Computed values

Calculations on Al$_{3}$Sc$_{2}$GaN$_{6}$ [Amm2] with mBJ (remark: doubtful: the result may have an error that comes from the set-up or the analysis) yield an average electron effective mass of 0.58 m0. With SevenNet-l3i5 (machine-learned potential), we obtain for ordered GaP$_{0.75}$Sb$_{0.25}$ [Amm2] a wavenumber of the lowest-lying optical phonon at the Brillouin zone centre (negative if imaginary) of 63.12 cm⁻¹. With MACE-MPA-0 (machine-learned potential), we obtain for NiPdCo$_{5}$ [Cm] a volume per atom of 12 Å3/atom. Calculations on ordered Zr$_{0.5}$Ti$_{0.5}$N [P4/mmm] (+0.5% axial strain in the [001] direction) with PET-OMat-S (machine-learned potential) yield an E(ε) − E(0) of 0.387 meV per atom and a longitudinal stress in uniaxial tension (+) or compression (−) of 2.186 GPa. Calculations on SnNi$_{5}$Y [Pnma] with GGA-PBE yield a formation energy from the elements of -0.4 eV atom⁻¹. Calculations on CuCrO2 [R-3m] with GGA-PBEsol (remark: not the ground state) yield a largest on-site spin moment of 2.436 Bohr magnetons. In the lab, CuCrO2 (R-3m) shows an ordered moment of 2.8 μB (single crystal, for Cr, 5 K, neutron diffraction). With GGA-PBE, we obtain for GaLiSe$_{2}$ [Ama2] a volume per atom of 24 Å3/atom. As measured, GaLiSe2 (Pna21) has a volume of 22.98 Å³/atom (diffraction). With HSE06@PBE, we obtain for a free-standing 2D crystal of WTe$_{2}$ (+1.6% in-plane uniaxial strain perpendicular to the shortest lattice vector, other dimensions fixed) a calculated band gap of 1.6 eV. With r²SCAN, we obtain for NiCrAs [P-62m] (+2.25% shear, axes [11-20] and [1-100]) a density of states within about 0.2 eV of the Fermi energy of 0.257 states/eV per atom, a spin polarization P close to the Fermi level of 5.31 % and a largest on-site spin moment of 3.347 Bohr magnetons. Experimentally, unstrained NiCrAs (P-62m) has an ordered moment of 1.25 μB (powder, for Cr, neutron diffraction). Calculations on SrLi$_{4}$Se$_{2}$Br$_{2}$ [P4/mmm] with PW91 yield an average electron effective mass of 0.62 m0. Calculations on PtSn$_{3}$Te$_{8}$ [P-3m1] with PBE+rVV10L (remark: doubtful: it includes the strain energy of another functional's geometry) yield a formation energy from the elements of -0.2 eV atom⁻¹. With GGA-PBE, we obtain for Al$_{3}$Pd$_{5}$ [Pbam] (under biaxial strain of +1.5% in the (010) plane) a calculated band gap of 0.0 eV. With GGA-PBEsol, we obtain for NiPdPtFe$_{9}$ [Amm2] (under biaxial strain of -1.5% in the (100) plane) a volume per atom of 12 Å3/atom. With GGA-PBEsol, we obtain for Al$_{2}$Zr$_{4}$CN [P-3m1] (under biaxial strain of -1.2% in the (0001) plane) a unit-cell parameter a of 3.225 Å, a lattice constant c of 14.49 Å, a ρ of 5.660 g/cm3, a mean nearest-neighbour distance of 2.436 Å, a smallest first-neighbour distance of zirconium of 2.246 Å and a maximum distance from Zr to its first-shell neighbors of 2.259 Å. Calculations on Sn$_{2}$PbSrO$_{6}$ [Amm2] (+3% axial strain in the [010] direction) with TPSS yield a calculated band gap of 1.4 eV. Calculations on Ni$_{3}$Mn [P4/mmm] (-0.8% axial strain in the [001] direction) with GGA-PBE yield a strain averaged over the two transverse directions of 0.310 %. Calculations on ordered In$_{0.5}$Ga$_{0.5}$O [P4mm] with rev-vdW-DF2 yield a volume per atom of 16 Å3/atom. Calculations on cubic InP [F-43m] with GGA-PBEsol yield a calculated band gap of 0.3 eV. In the lab, it shows a band gap of 1.29 eV (zincblende, 300 K). Calculations on AlPb$_{2}$ [I4/mmm] with r2SCAN+rVV10 yield a density of states within about 0.2 eV of the Fermi energy of 0.560 states/eV per atom. Calculations on AuMnP [P-62m] with GGA-PBE yield a density of states within about 0.2 eV of the Fermi energy of 0.800 states/eV per atom, a spin polarization P close to the Fermi level of -28.80 % and a largest on-site spin moment of 3.737 Bohr magnetons. Calculations on WTiO$_{5}$ [Cc] (under biaxial strain of +2.4% in the (100) plane) with PBE+U (remark: doubtful) yield an average electron effective mass of 1.38 m0. Calculations on SnGeSeTe [R3m] (under uniaxial strain of +3% in the [0001] direction, other dimensions fixed) with MACE-MPA-0 (machine-learned potential) yield an E(ε) − E(0) of 2.148 meV per atom and a longitudinal stress in uniaxial tension (+) or compression (−) of 0.802 GPa. Calculations on Pt5Te4 [P21/c] with AM05 yield a density of states within about 0.4 eV of the Fermi energy of 0.377 states/eV per atom. With MS2, we obtain for Ni$_{2}$Pd$_{2}$GeSi$_{3}$ [Pm] a density of states within about 0.2 eV of the Fermi energy of 0.289 states/eV per atom. With GGA-PBE, we obtain for In2AlGaP3As [Pmm2] (at 1 GPa) a maximum distance from In to its first-shell neighbors of 2.621 Å and a dilatation ΔV/V of -1.472 %. Calculations on Zn$_{2}$EuGe$_{2}$ [P4/nmm] with GGA-PBE yield a unit-cell parameter a of 4.346 Å, a lattice constant c of 10.61 Å, a ρ of 7.094 g/cm3, a mean nearest-neighbour distance of 2.681 Å, a smallest first-neighbour distance of europium of 3.302 Å and a maximum distance from Eu to its first-shell neighbors of 3.434 Å. When Zn2EuGe2 (P4/nmm) is measured, a = 4.309, c = 10.793 Å (single crystal, single-crystal X-ray diffraction). With GW (G₀W₀@PBE), we obtain for ordered LiBr$_{0.75}$Cl$_{0.25}$ [Pm-3m] a calculated lowest direct band-gap energy E$_{dir}$ of 7.437 eV. Calculations on Pt$_{2}$CsTe$_{3}$ [R-3m] with LAK yield a calculated lowest direct band-gap energy E$_{dir}$ of 0.815 eV. With PBE+D3, we obtain for Ca3LaGe8 [P-4m2] (remark: doubtful: it includes the strain energy of another functional's geometry) a formation energy from the elements of -0.5 eV atom⁻¹. With GGA-PBE, we obtain for Zn$_{3}$SiO$_{5}$ [P4/nmm] (under biaxial strain of +1% in the (001) plane) an average electron effective mass of 0.27 m0. With PET-MAD-S 1.6 (machine-learned potential), we obtain for GaAlAg$_{2}$S$_{4}$ [I-4] a bulk modulus K of 63 GPa. With PET-OMAD-S (machine-learned potential), we obtain for Hf3Sn3N8 [P-6] a formation energy from the elements of -0.7 eV atom⁻¹.